1. CuS (space group No. 131), biaxially strained by +1% in the (001) plane: revPBE volume per atom 19.4 Å^3/atom [expt.: unstrained CuS (P63/mmc): volume 17.01 Å³/atom (diffraction)]
2. 14H-SiC, biaxially strained by +1% in the (0001) plane: PBEsol calculated smallest valence-to-conduction band gap at the same k-point 2.822 eV [expt.: unstrained SiC (cubic, F-43m): smallest direct gap 6.0 eV (300 K)]
3. ScGaAl2N4 (space group No. 156), P3m1 ordered phase, 30% dissimilar pairs: MACE-MPA-0 (machine-learned potential) E_f -1.22 eV per atom
4. Zr3HfO8 (space group No. 121): PBE D_calc 7.000 g/cm3, mean NN distance 2.072 angstrom, cell length a 5.111 angstrom, cell parameter along the c axis 10.54 angstrom
5. SnGeS2Se2 (space group Pm), +2.4% uniaxial strain along [001]: LDA strain energy 4.397 meV atom⁻¹, uniaxial stress (tension positive) 2.689 GPa
6. body-centered tetragonal In, under 2 GPa: PBE in-plane ρλ product 6.892 10⁻¹⁶ Ω m², bulk resistivity × MFP, c direction 7.622 10⁻¹⁶ Ω m²
7. Pb2ZrTiO6 (space group Pmm2), +0.75% biaxial strain in the (010) plane: PBEsol cell length a 4.037 angstrom, lattice parameter b 7.891 angstrom, cell parameter along the c axis 4.306 angstrom, D_calc 7.861 g/cm3, mean NN distance 2.032 angstrom, distance from lead to the closest atom in its first coordination shell 2.464 angstrom
8. Pb3GeSi2N8 (space group No. 6), using the Sn3GeSi2N8 cell parameters: PBEsol average DOS within approximately ±0.4 eV of the Fermi level 0.031 states/eV per atom
9. ScTaV2Re2 (space group Imm2), at 4 GPa: rSCAN calculated band gap E_g 0.00 eV
10. zinc-blende AlP, +1% (110) biaxial strain, out-of-plane dimension fixed: HSE06 calculated smallest valence-to-conduction band gap at the same k-point 3.981 eV [expt.: unstrained AlP (F-43m): smallest direct gap 3.62 eV]
11. ThCr2Si2-type BaRu2As2, biaxially strained by -2.25% in the (001) plane: SCAN calculated band gap E_g 0.00 eV [expt.: unstrained BaRu2As2 (I4/mmm): band gap 0 eV (a metal, no gap)]
12. SnPt3SSe7 (space group No. 156), biaxially strained by +2.4% in the (0001) plane: GFN1-xTB (tight binding) calculated band gap E_g 0.00 eV
13. InB7N8 (space group No. 35), under 2 GPa: rev-vdW-DF2 (remark: doubtful) hole conductivity effective mass (directional harmonic mean) 0.704 m₀
14. MgAl2O4 (space group Imma), +1.2% biaxial strain in the (010) plane: PBE volume per atom 9.7 Å^3/atom [expt.: unstrained MgAl2O4 (Fd-3m): volume 9.87 Å³/atom (diffraction)]
15. CsCuO2 (space group Cmcm), +1.5% biaxial strain in the (001) plane: PBEsol volume per atom 22.1 Å^3/atom [expt.: unstrained CsCuO2 (Cmcm): volume 21.59 Å³/atom (diffraction)]
16. HfZr3Se8 (space group No. 121): optB86b-vdW (remark: doubtful: it includes the strain energy of another functional's geometry) E_f -1.10 eV per atom
17. TaW3Si8 (space group Cmmm): TPSS (remark: doubtful: it includes the strain energy of another functional's geometry) E_f -0.42 eV per atom
18. TaTiSi2 (space group No. 166): PBEsol cell length a 3.571 angstrom, cell parameter along the c axis 17.72 angstrom, D_calc 7.253 g/cm3, mean NN distance 2.526 angstrom, distance from titanium to the closest atom in its first coordination shell 2.515 angstrom, longest Ti bond length in the first coordination shell 2.515 angstrom
19. ZnPbSi (space group No. 194): PBE volume per atom 22.2 Å^3/atom
20. YSc4GaN6 (space group No. 8): AM05 (remark: doubtful: the gap is so narrow that the bands may be inverted) hole conductivity effective mass (directional harmonic mean) 0.368 m₀
21. M'-YTaO4 (space group P2/c): LDA calculated smallest valence-to-conduction band gap at the same k-point 4.253 eV [expt.: YTaO4 (C2/c): optical gap 5.0 eV (single crystal, absorption edge from Tauc plots of polarized transmittance)]
22. InAl5As6 (space group No. 25): GW (G₀W₀@PBE) calculated band gap E_g 1.75 eV
23. Ag3Sb (space group Pmmn), +2% biaxial strain in the (010) plane: PET-MAD-S 1.6 (machine-learned potential) volume per atom 19.7 Å^3/atom [expt.: unstrained Ag3Sb (Pmmn): volume 19.03 Å³/atom (diffraction)]
24. MoSSe, 2D sheet: PET-OMAD-S (machine-learned potential) average in-plane Young's modulus Y_2D 112.3 N/m